{"compound": "Zr5Ir3", "space_group": "P63/mcm", "method": "r2SCAN", "mean atomic volume [Å³ per atom]": 19, "experiment": "Zr5Ir3 (P6122): volume = 20.09 Å³/atom (diffraction)"}
{"compound": "tetragonal PdS(001)/tetragonal BaTiO3(100) interface", "method": "r2SCAN+rVV10 with HSE06 band edges", "band offset VBM(PdS) − VBM(BaTiO3) [eV]": 0.324, "band offset CBM(PdS) − CBM(BaTiO3) [eV]": -2.08}
{"compound": "orthorhombic Co2Si(100) deposited on monoclinic BiVO4(010)", "method": "r2SCAN+rVV10", "shortest nearest-neighbour distance across the interface [Å]": 1.79, "interface dipole [eV]": -1.19}
{"compound": "P2/c ScTaO4(110) on F-43m CdSe(110)", "method": "r2SCAN+rVV10 with HSE06 band edges", "band offset VBM(ScTaO4) − VBM(CdSe) [eV]": -2.26, "band offset CBM(ScTaO4) − CBM(CdSe) [eV]": 2.14}
{"compound": "Al3Ir on top of a-HfO2", "method": "r2SCAN with HSE06 band edges", "remark": "a learned potential made the glass; doubtful", "p-type SBH [eV]": 4.32}
{"compound": "hexagonal CdS(11-20)/tetragonal Ba2HfS4(001) interface", "method": "r2SCAN+rVV10 with HSE06 band edges", "band offset VBM(CdS) − VBM(Ba2HfS4) [eV]": 0.304, "band offset CBM(CdS) − CBM(Ba2HfS4) [eV]": 0.873}
{"compound": "tetragonal Ba2ZrO4(001) deposited on hexagonal BeO(10-10)", "method": "r2SCAN+rVV10", "ideal work of separation (W_sep) [J m⁻²]": 1.59, "shortest nearest-neighbour distance across the interface [Å]": 1.71, "interface dipole [eV]": -3.26}
{"compound": "orthorhombic ScAlN2(010) [wurtzite (10-10)] deposited on cation-ordered rock-salt Li3NbO4(110), coincidence cell 2", "method": "r2SCAN+rVV10", "ideal work of separation (W_sep) [J m⁻²]": 1.18, "shortest nearest-neighbour distance across the interface [Å]": 1.91, "interface dipole [eV]": -0.348}
{"compound": "In0.625Ga0.375As0.25P0.75/Al0.3125In0.6875As heterojunction, strained to InP (001)", "method": "HSE06 with spin–orbit coupling", "band offset CBM(In0.6875Al0.3125As) − CBM(In0.625Ga0.375As0.25P0.75) [eV]": -0.0116, "band offset VBM(In0.625Ga0.375As0.25P0.75) − VBM(In0.6875Al0.3125As) [eV]": -0.125, "calculated Eg(In0.625Ga0.375As0.25P0.75) [eV]": 1.14, "calculated Eg(In0.6875Al0.3125As) [eV]": 1.00}
{"compound": "F-43m ZnSe(110) on I-42d AgGaS2(101)", "method": "r2SCAN+rVV10 with HSE06 band edges", "band offset VBM(ZnSe) − VBM(AgGaS2) [eV]": 0.230, "band offset CBM(ZnSe) − CBM(AgGaS2) [eV]": 0.300}
{"compound": "F-43m ZnSe(100) on F-43m GaAs(100), fit 2", "method": "r2SCAN+rVV10 with HSE06 band edges", "band offset VBM(ZnSe) − VBM(GaAs) [eV]": -0.611, "band offset CBM(ZnSe) − CBM(GaAs) [eV]": 0.425, "experiment": "the interface of GaAs with ZnSe: valence band offset = 1 eV (GaAs's edge is the higher, approximate, Zn-rich growth conditions), conduction band offset = 0.113 eV (in size, internal photoemission)"}
{"compound": "BL HfNCl", "method": "r2SCAN+rVV10", "remark": "this method failed a lab check: normal stiffness", "interlayer normal stiffness [GPa/nm]": 49.9}
{"compound": "cubic AgCl(110)/ilmenite-type CaSnO3(01-12) interface, coincidence cell 4", "method": "r2SCAN+rVV10 with HSE06 band edges", "band offset VBM(AgCl) − VBM(CaSnO3) [eV]": 1.39, "band offset CBM(AgCl) − CBM(CaSnO3) [eV]": -1.06}
{"compound": "a-La0.6Y0.4O1.5 gate dielectric on 4H-SiC", "method": "r2SCAN with hybrid band edges", "remark": "a learned potential made the glass", "band offset VBM(4H-SiC) − VBM(La0.6Y0.4O1.5) [eV]": 2.12}
{"compound": "cubic HfC(100) deposited on orthorhombic ScAlN2(010) [wurtzite (10-10)]", "method": "r2SCAN+rVV10", "remark": "this method failed a lab check: work of separation", "ideal work of separation (W_sep) [J m⁻²]": 1.67}
{"compound": "yttrium germanide Y5Ge3", "space_group": "P6_3/mcm, hexagonal", "method": "r2SCAN", "enthalpy of formation [eV atom⁻¹]": -0.9, "experiment": "formation enthalpy = -0.9307 eV/atom (298.15 K)"}
{"compound": "rhombohedral PdCoO2(01-15) deposited on orthorhombic GeAsSe(001)", "method": "r2SCAN+rVV10", "shortest nearest-neighbour distance across the interface [Å]": 2.03, "interface dipole [eV]": -0.491}
{"compound": "fcc Au(100) deposited on hexagonal CuAlO2(10-10)", "method": "r2SCAN+rVV10", "remark": "this method failed a lab check: work of separation", "ideal work of separation (W_sep) [J m⁻²]": 0.869}
{"compound": "Cu(001)/Ta-ended tungsten carbide-structured TaN(10−11)", "method": "r2SCAN+rVV10", "separation work [J m⁻²]": 3.65, "adhesion work (no more than twice the surface energy of the metal) [J m⁻²]": 3.65, "contact angle [degrees]": 36.4, "interfacial separation [Å]": 2.23}
{"compound": "fcc Au(100) deposited on tetragonal BaMoO4(001)", "method": "r2SCAN+rVV10", "remark": "this method failed a lab check: work of separation", "ideal work of separation (W_sep) [J m⁻²]": 0.543}
{"compound": "fluorite-type NiSi2(111) deposited on rhombohedral RbTmS2(0001)", "method": "r2SCAN+rVV10", "remark": "this method failed a lab check: work of separation", "ideal work of separation (W_sep) [J m⁻²]": 0.399}
{"compound": "ScOBr on MgPSe3", "method": "HSE06 with r2SCAN's spin-orbit shift", "calculated Eg(MgPSe3) [eV]": 3.04, "calculated Eg(ScOBr) [eV]": 4.83}
{"compound": "MgCl2/ZrS2 van der Waals heterostructure", "method": "r2SCAN+rVV10", "interlayer binding energy per unit area [meV/Å²]": 10.5, "interlayer spacing [Å]": 3.34, "interface dipole [eV]": -0.0910}
{"compound": "tetragonal Si3Ge(112) [diamond structure (110)]/monoclinic Zn2V2O7(021) interface", "method": "r2SCAN+rVV10 with HSE06 band edges", "band offset VBM(Si3Ge) − VBM(Zn2V2O7) [eV]": 2.90, "band offset CBM(Si3Ge) − CBM(Zn2V2O7) [eV]": 0.273}
{"compound": "I-42d CuAlS2(101) on P-4m2 AlInP2(100) [zincblende (110)]", "method": "r2SCAN+rVV10 with HSE06 band edges", "band offset VBM(CuAlS2) − VBM(AlInP2) [eV]": -0.271, "band offset CBM(CuAlS2) − CBM(AlInP2) [eV]": 0.677}
{"compound": "cubic TaN(100) deposited on cubic KCl(100)", "method": "r2SCAN+rVV10", "shortest nearest-neighbour distance across the interface [Å]": 2.95, "interface dipole [eV]": 1.72}
{"compound": "AlW on top of a-HfSiO4", "method": "r2SCAN", "remark": "a learned potential made the glass; this method failed a lab check: effective work function on HfO₂", "effective workfunction Φ_eff [eV]": 3.99}
{"compound": "M'-GdTaO4(001)/cubic SiGe(110) interface", "method": "r2SCAN+rVV10 with HSE06 band edges", "remark": "4f levels left out", "band offset VBM(GdTaO4) − VBM(SiGe) [eV]": -4.16, "band offset CBM(GdTaO4) − CBM(SiGe) [eV]": 0.431}
{"compound": "rhombohedral RbNdS2(10-14)/triclinic In4Sn3O12(001) interface", "method": "r2SCAN+rVV10 with HSE06 band edges", "remark": "4f levels left out", "band offset VBM(RbNdS2) − VBM(In4Sn3O12) [eV]": 1.42, "band offset CBM(RbNdS2) − CBM(In4Sn3O12) [eV]": 1.72}
{"compound": "Fm-3m ThGe(100) on P42/mnm TiO2(100)", "method": "r2SCAN+rVV10", "remark": "this method failed a lab check: work of separation", "ideal work of separation (W_sep) [J m⁻²]": 1.07}
{"compound": "magnesium molybdenum oxide Mg3MoO6", "space_group": "R-3, rhombohedral", "method": "r2SCAN", "mean atomic volume [Å³ per atom]": 11}
{"compound": "orthorhombic LaYO3(100)/PbFCl-type NdOCl(001) interface", "method": "r2SCAN+rVV10 with HSE06 band edges", "remark": "4f levels left out", "band offset VBM(LaYO3) − VBM(NdOCl) [eV]": 1.51, "band offset CBM(LaYO3) − CBM(NdOCl) [eV]": 1.92}